Computed values

Q: What does SCAN give for hexagonal Zr3C2 in P6_3/mmc, hexagonal?
A: The density of states within about 0.2 eV of the Fermi level is 0.205 states/eV per atom.

Q: What does SevenNet-l3i5 (machine-learned potential) give for tetragonal Y6PbSn in P4/mmm, tetragonal?
A: The formation energy is -0.35 eV per atom.

Q: What does RPBE give for monoclinic MnFe3 in C2/m, monoclinic (ε_[001] = +1.5%, uniaxial)?
A: The density of states within about 0.4 eV of the Fermi level is 1.099 states/eV per atom and the largest spin moment on one atom is 2.083 μB.

Task: estimate the rev-vdW-DF2 result for monoclinic Al4SiO8 in C2/m, monoclinic (at a pressure of 1.5 GPa).
Answer: mean electron effective mass 0.41 electron masses

Task: estimate the DFT-LDA result for hexagonal Sn3Pb3P8 in P-6, hexagonal (at a pressure of 1 GPa).
Answer: density of states within about 0.4 eV of the Fermi level 0.503 states/eV per atom

Task: estimate the revPBE result for tetragonal PbSrTi2O6 in P4/mmm, tetragonal (at a pressure of 10 GPa) (remark: doubtful).
Answer: mean electron effective mass 0.61 electron masses

Q: What does r²SCAN give for VNbSe4 in P21/c (no spin)?
A: The density of states within about 0.4 eV of the Fermi level is 0.762 states/eV per atom.

Q: What does SevenNet-0 (machine-learned potential) give for KCuVN2 in P-4m2 (-1.5% biaxial strain in the (001) plane)?
A: The energy relative to the unstrained cell is 3.175 meV/atom and the mean in-plane stress, positive in tension is -2.335 GPa.

Q: What does PET-OMat-S (machine-learned potential) give for tetragonal PbBiSbTe4 in I-4m2, tetragonal?
A: The volume is 36.5 Å³ per atom.

Q: What does r²SCAN give for orthorhombic Pb2BiNbO6 in Amm2, orthorhombic (keeping the Ba2BiNbO6 lattice)?
A: The mean electron effective mass is 0.57 electron masses.

In experiments on unstrained BiFeO3 (R3c), the volume is 12.47 Å³/atom (295 K, diffraction).
Q: What does MACE-MPA-0 (machine-learned potential) give for rhombohedral BiFeO3 in R3c (+2% uniaxial strain along [0001])?
A: The volume is 13.3 Å³ per atom.

Task: estimate the GGA-PBEsol result for rhombohedral ScInO3 in R32, rhombohedral.
Answer: mean electron effective mass 0.34 electron masses

When Si (diamond, Fd-3m) is measured, the smallest direct gap is 3.35 eV (0 K, at zone centre).
Q: What does PBE0@PBE give for Si in C2/m?
A: The computed smallest direct gap is 1.671 eV.

Task: estimate the DFT-LDA result for hexagonal GaBS2 in P-6m2, hexagonal.
Answer: hole mass (harmonic mean over directions) 0.730 m_e

In experiments on Fe0.5Ni0.5 (alloy, Fm-3m), the saturation moment per atom is 1.56 μB (single crystal, 300 K, disordered, volume magnetization).
Q: What does RPBE give for L10 FeNi?
A: The net magnetic moment is 1.61 μB per atom.

Task: estimate the GGA-PBE result for beta-gallium oxide in C2/m, monoclinic (under biaxial strain of +3% in the (001) plane, other dimensions fixed).
Answer: mean distance to the nearest neighbour 1.914 Å, shortest distance from Ga to its first shell of neighbours 1.877 Å and longest distance from Ga to its first shell of neighbours 2.161 Å

Task: estimate the HSE06@PBE result for rhombohedral CsNaCl2 in R-3m, rhombohedral.
Answer: computed smallest direct gap 5.857 eV

Q: What does GGA-PBEsol give for orthorhombic GaAl3 in Cmmm, orthorhombic?
A: The density of states within about 0.2 eV of the Fermi level is 0.389 states/eV per atom, the shear modulus (Hill average) is 21.27 GPa, the Young's modulus (Hill average) is 58.32 GPa, the Poisson's ratio (Hill average) is 0.371, the longitudinal speed of sound in a polycrystal is 5.211 km/s and the transverse speed of sound in a polycrystal is 2.360 km/s.

Task: estimate the GGA-PBEsol result for CrN in I4/mmm (at 10 GPa) (remark: doubtful).
Answer: density of states within about 0.4 eV of the Fermi level 0.606 states/eV per atom

Q: What does EAM (force field) give for monoclinic Fe3Ni4 in C2/m, monoclinic ((100) in-plane biaxial strain of -2%)?
A: The volume is 10.4 Å³ per atom.

Task: estimate the HSE03 result for a sheet of Mo2SSe3 (remark: doubtful).
Answer: ionization potential 5.60 eV

Task: estimate the GGA-PBE result for HfWO4 in Pmn21 (+2.4% biaxial strain in the (001) plane).
Answer: lattice constant a 3.108 Å, lattice constant b 10.05 Å, lattice constant c 4.753 Å, density 9.533 g/cm³, mean distance to the nearest neighbour 2.032 Å and shortest distance from Hf to its first shell of neighbours 2.067 Å

Task: estimate the SevenNet-0 (machine-learned potential) result for tetragonal Ga4Al2P3Sb3 in P-4m2, tetragonal (ε_[110] = -1.2%, uniaxial).
Answer: volume 24.7 Å³ per atom

Task: estimate the r²SCAN result for CuCdGaO3 in P3m1 (on the lattice of CuCdInO3).
Answer: density of states within about 0.2 eV of the Fermi level 0.270 states/eV per atom